Simulation summary

## TaVCo2Sb2 in P-4m2
HSE results
net spin moment: 0.3 μB/atom

## Nb4CN3 in Pm, #6
rVV10 results
cell volume per atom: 13 Å^3/atom

## HfMoGe in Pnma, +1.5% uniaxial strain along [010]
GGA-PBEsol results
cell volume per atom: 17 Å^3/atom

## InGa2P3 in I-4m2, at 2 GPa
GAM results
lowest zone-center optical phonon frequency (negative if imaginary): 79.50 cm^-1

## In4O4I3Br in Cm, #8
HSE06+D3(BJ) results
heat of formation: -1.3 eV per atom

## RbAgAu2Se2 in C2/m, #12, on the lattice of CsAgAu2Se2
r²SCAN results
remark: without LO-TO splitting
highest optical phonon frequency at Γ: 242 cm^-1

## Ta5NbN6 in Imm2, #44
HSE results
remark: doubtful: it includes the strain energy of another functional's geometry
heat of formation: -1.3 eV per atom

## LaRhSi3 in I4mm, #107
GGA-PBEsol results
computed energy band gap: 0.0 eV
lab value: band gap 0 eV (a metal, no gap)

## MgIrGa in I4mm, #107, +2% biaxial strain in the (001) plane
PET-OMat-S (machine-learned potential) results
lowest zone-center optical phonon frequency (negative if imaginary): 147.6 cm^-1

## CuHfN2 in P3m1, #156
SevenNet-0 (machine-learned potential) results
lowest zone-center optical phonon frequency (negative if imaginary): -47.68 cm^-1

## Ta2Ti2CN3 in Pm, #6, on the lattice of Ta2W2CN3
LAK results
net spin moment: 0.3 μB/atom

## Y2CuGa in Fm-3m, #225
GGA-PBEsol results
remark: without LO-TO splitting
highest optical phonon frequency at Γ: 164 cm^-1

## NbCrN in P4/nmm, +1% uniaxial strain along [001]
PBEsol+DMFT results
maximum long-time d-shell magnetic moment in the paramagnetic phase: 0.088 Bohr magnetons
maximum instantaneous local moment of a d shell: 1.918 Bohr magnetons
QP mass enhancement: 1.222

## L12 Pd3Sn in Pm-3m, +1% biaxial strain in the (110) plane
vdW-DF3-opt1 results
E_strain: 2.356 meV atom⁻¹
average in-plane stress (tensile positive): 2.526 GPa

## CsLiPtF6 in P312, #149
HSE results
computed energy band gap: 5.1 eV

## MgSnSeO6 in P312, #149
v2-sregTM results
computed energy band gap: 2.1 eV